{"formula": "AuCuAl2", "sg": "P2/m", "xc": "PBEsol", "v_t (polycrystal) [km s⁻¹]": 1.967, "θ_D^el [K]": 268.3}
{"formula": "MgZnSe2", "sg": "R-3m", "case": "-1.2% uniaxial strain along [0001]", "xc": "PBEsol", "v_t (polycrystal) [km s⁻¹]": 2.545, "θ_D^el [K]": 316.2}
{"formula": "Ba2Mg4Sb3As", "sg": "Cm", "xc": "PBEsol", "v_t (polycrystal) [km s⁻¹]": 2.481, "θ_D^el [K]": 262.3}
{"formula": "TaMo3", "sg": "Cmmm", "xc": "PBEsol", "v_t (polycrystal) [km s⁻¹]": 3.034, "θ_D^el [K]": 402.2}
{"formula": "NaInO2", "sg": "R-3m", "case": "+2.4% biaxial strain in the (0001) plane", "xc": "PBEsol", "v_t (polycrystal) [km s⁻¹]": 3.125, "θ_D^el [K]": 440.9}
{"formula": "Li4BrCl3", "sg": "Pm-3m", "xc": "PBE", "v_t (polycrystal) [km s⁻¹]": 2.778, "θ_D^el [K]": 349.4}
{"formula": "Cd4Te3Se", "sg": "P-43m", "xc": "PET-OMAD-S (machine-learned potential)", "v_t (polycrystal) [km s⁻¹]": 1.508, "θ_D^el [K]": 158.1}
{"formula": "BeZnSe2", "sg": "P-4m2", "xc": "PET-OMAD-S (machine-learned potential)", "v_t (polycrystal) [km s⁻¹]": 2.781, "θ_D^el [K]": 342.1}
{"formula": "Al6PN5", "sg": "P31m", "xc": "PET-OMAD-S (machine-learned potential)", "v_t (polycrystal) [km s⁻¹]": 5.475, "θ_D^el [K]": 797.8}
{"formula": "InAl3P4", "sg": "I-42m", "xc": "PBEsol", "v_t (polycrystal) [km s⁻¹]": 3.692, "θ_D^el [K]": 440.2}
{"formula": "wurtzite ZnO", "sg": "P63mc", "case": "-1.5% biaxial strain in the (0001) plane", "xc": "PBEsol", "v_t (polycrystal) [km s⁻¹]": 2.559, "θ_D^el [K]": 380.2, "measured": "unstrained ZnO (P63mc): transverse speed of sound = 2835 m/s (ceramic, microwave sintered, extrapolated to zero porosity, ultrasonic velocity), Debye temperature = 414 K (calorimetric, T→0 limit from published cryogenic heat capacities)"}
{"formula": "Na3ScIn2S6", "sg": "C2/m", "xc": "PBEsol", "v_t (polycrystal) [km s⁻¹]": 2.912, "θ_D^el [K]": 352.2}
{"formula": "SrCa", "sg": "P4/mmm", "xc": "PET-OMAD-S (machine-learned potential)", "v_t (polycrystal) [km s⁻¹]": 1.803, "θ_D^el [K]": 167.0}
{"formula": "Cs2SnBr4Cl2", "sg": "I4/mmm", "xc": "PET-OMat-S (machine-learned potential)", "v_t (polycrystal) [km s⁻¹]": 1.027, "θ_D^el [K]": 101.2}
{"formula": "NaLiNb2O6", "sg": "R3", "xc": "PET-OMAD-S (machine-learned potential)", "v_t (polycrystal) [km s⁻¹]": 2.940, "θ_D^el [K]": 427.6}
{"formula": "AlBN2", "sg": "R3m", "case": "+0.8% biaxial strain in the (0001) plane", "xc": "PBEsol", "v_t (polycrystal) [km s⁻¹]": 6.391, "θ_D^el [K]": 1044}